Simulation summary

orthorhombic tridymite (SiO2) [C222_1, No. 20], uniaxial strain ∥ [100]: +2%
functional: PET-OMat-S (machine-learned potential)
mean atomic volume: 16.0 Å3/atom
lab value: unstrained SiO2 (C2221): volume = 15.08 Å³/atom (diffraction)

sulvanite-type Cu3NbTe4 [P-43m, No. 215]
functional: MACE-MPA-0 (machine-learned potential)
mean atomic volume: 27.9 Å3/atom

BaSbO3 [Pm-3m, No. 221], at p = 2 GPa
functional: PET-OMAD-S (machine-learned potential)
mean atomic volume: 14.8 Å3/atom

ordered Ga0.8Al0.2As [I-4, No. 82], (001) plane strained biaxially by +1.5%
functional: DFT-PBEsol
mean atomic volume: 23.4 Å3/atom

hexagonal ZnTe [P6_3mc, No. 186], (10-10) plane strained biaxially by -1.6%
functional: DFT-HSE06
mean atomic volume: 28.4 Å3/atom
lab value: unstrained ZnTe (P63mc): volume = 27.59 Å³/atom (diffraction)

MgB2GeN4 [I-42m]
functional: DFT-r2SCAN
mean atomic volume: 8.5 Å3/atom

Sc3Y2Ga2N7 [R3m, No. 160], (0001) plane strained biaxially by +1.2%
functional: DFT-r2SCAN
mean atomic volume: 12.0 Å3/atom

Pt5ZnAl2 [Cmmm, No. 65]
functional: DFT-PBEsol
mean atomic volume: 14.3 Å3/atom

Ba2Mg2Sb3 [C2/m], +1% uniaxial strain along [001]
functional: DFT-PBEsol
mean atomic volume: 33.5 Å3/atom

D03 Mn3Ge
functional: DFT (LDA)
mean atomic volume: 11.0 Å3/atom

Eu2BiSb2 [Immm, No. 71], uniaxial strain ∥ [010]: +1%
functional: PET-OMat-S (machine-learned potential)
mean atomic volume: 32.2 Å3/atom

V8Ta [I4/mmm]
functional: MACE-MPA-0 (machine-learned potential)
mean atomic volume: 13.9 Å3/atom

ordered SrHf0.5Ti0.5Se3 [P4mm, No. 99], at p = 1.5 GPa
functional: DFT-PBEsol
mean atomic volume: 25.5 Å3/atom

V7Cr [I4/mmm, No. 139]
functional: r2SCAN-L
mean atomic volume: 13.1 Å3/atom

ordered Ba0.5Sr0.5Ge2O3 [Amm2, No. 38]
functional: SevenNet-l3i5 (machine-learned potential)
mean atomic volume: 18.4 Å3/atom

Cu2HgSnSSe3 [Aem2]
functional: DFT-r2SCAN
mean atomic volume: 24.0 Å3/atom

Rb2LiCdF6 [Fm-3m, No. 225], (001) plane strained biaxially by -1%
functional: DFT-PBEsol
mean atomic volume: 14.7 Å3/atom

PtZn2Si [P6_3/mmc, No. 194]
functional: DFT-r2SCAN
mean atomic volume: 15.1 Å3/atom

RuPtP [F-43m, No. 216], (110) plane strained biaxially by +0.5%
functional: PET-OMAD-S (machine-learned potential)
mean atomic volume: 14.3 Å3/atom

ordered MoPdGe0.5Si0.5 [Pmc2_1, No. 26]
functional: HSEsol
mean atomic volume: 14.2 Å3/atom

CsSnBiBr6 [P312, No. 149]
functional: PET-OMat-S (machine-learned potential)
mean atomic volume: 45.9 Å3/atom

Tl2YBiS4 [P2/m, No. 10]
functional: PET-OMAD-S (machine-learned potential)
mean atomic volume: 25.6 Å3/atom

MnCo3Fe2Ni2 [P-4m2, No. 115]
functional: DFT-r2SCAN
remark: not the ground state; doubtful
mean atomic volume: 11.4 Å3/atom

Ti2Mo2Ru [I4/mmm, No. 139]
functional: DFT-PBEsol
mean atomic volume: 14.8 Å3/atom